r2SCAN predicts that hexagonal Ga2SrP2 (space group P63/mmc) (on the lattice of SrAl2P2) has a median optical excitation energy of 3.939 eV.
LDA predicts that tetragonal MnNaKH6 (space group I-4m2) has an atomic volume of 12 Å3/atom.
PBEsol gives tetragonal AlAuHf2 (space group I4/mmm) a density of states within about 0.2 eV of the Fermi energy of 0.877 states/eV per atom, an average Fermi velocity of 4.257 10⁵ m/s, a Voigt–Reuss–Hill shear modulus of 43.30 GPa, a VRH-averaged elastic modulus E of 117.5 GPa, an elastic tensor component C11 of 170.7 GPa and an elastic tensor component C12 of 108.5 GPa.
SOGGA predicts that monoclinic AlIn6AsP2Sb4 (space group Cm) has a formation energy from the elements of -0.1 eV per atom.
PBEsol gives rhombohedral Sn5Ge2C3 (space group R3m) a formation energy from the elements of 0.6 eV per atom.
PBEsol+U gives EuRh2 (space group Fd-3m) (-3.6% biaxial strain in the (001) plane) a density of states within about 0.2 eV of the Fermi energy of 1.369 states/eV per atom, a degree of spin polarisation around EF of 44.17 % and a maximum atom-resolved spin moment of 6.686 μ_B.
Experiment gives Ni3Se4 (C2/m) a band gap of 0 eV (metallic, no gap). LDA gives monoclinic trinickel tetraselenide a calculated energy band gap of 0.0 eV.
rev-vdW-DF2 gives orthorhombic Mg2CuCdO4 (space group Pmm2) a total magnetic moment per atom of 0.1 Bohr magnetons per atom.
HSE06 gives Fe7SnAl4 (space group P-3m1) a density of states within about 0.4 eV of the Fermi energy of 0.275 states/eV per atom, a degree of spin polarisation around EF of -36.31 % and a maximum atom-resolved spin moment of 3.021 μ_B.
PBEsol predicts that cubic Al12Cr (space group Im-3) (on the lattice of CrPd12) has a density of states within about 0.4 eV of the Fermi energy of 0.382 states/eV per atom.
HSE06 predicts that monoclinic InScLa2O6 (space group P21/c) (at 6 GPa) (remark: doubtful) has a directionally averaged hole effective mass (harmonic mean) of 1.179 m0.
PBEsol gives FeB-type hafnium monosilicide (space group Pnma) a density of states within about 0.4 eV of the Fermi energy of 0.272 states/eV per atom, a Voigt–Reuss–Hill shear modulus of 101.4 GPa, a VRH-averaged elastic modulus E of 251.1 GPa, a ν (Hill average) of 0.238, a polycrystalline longitudinal elastic wave velocity vl of 5.356 km/s and a S-wave velocity of the polycrystalline material of 3.140 km/s.
SOGGA11-X predicts that InAl5As3Bi3 (space group P3m1) has an atomic volume of 28 Å3/atom.
In experiments on C4H8N2O4 (C2/m), a = 8.205, b = 10.506, c = 4.146 Å (X-ray diffraction, on the paper's own axes). HSE06+D3 gives monoclinic C4H8N2O4 (space group C2/m) a length of lattice vector a of 8.013 Å, a length of lattice vector b of 10.45 Å, a calculated density of 1.479 g/cm³, a mean nearest-neighbour distance of 1.125 Å, a β (conventional cell) of 110.1 degrees and a shortest bond length from N to its first coordination sphere of 1.030 Å.
r2SCAN gives monoclinic Ti2PtCoSi4 (space group Pm) a density of states within about 0.2 eV of the Fermi energy of 0.536 states/eV per atom.
SCAN gives orthorhombic ZnAu2GeS4 (space group Pmn21) (remark: doubtful: it includes the strain energy of another functional's geometry) a formation energy from the elements of -0.3 eV per atom.